Q: What does HSE06 give for Ti2Ni2InSb (I-42d)?
A: The cell volume per atom is 17.0 Å3/atom.

Q: What does LDA give for hcp iron (P6_3/mmc, hexagonal)?
A: The cell volume per atom is 9.6 Å3/atom.
As measured, Fe (Im-3m) has a volume of 11.78 Å³/atom (diffraction).

Q: What does HSE06 give for SnGeSSe (Pmmn) (at 0.5 GPa) (remark: doubtful: it relaxed to a cell whose proportions differ from the given one's by over 8%)?
A: The cell volume per atom is 24.8 Å3/atom.

Q: What does r2SCAN give for tetragonal B2NP (P-4m2, tetragonal) (-1% biaxial strain in the (001) plane)?
A: The cell volume per atom is 8.6 Å3/atom.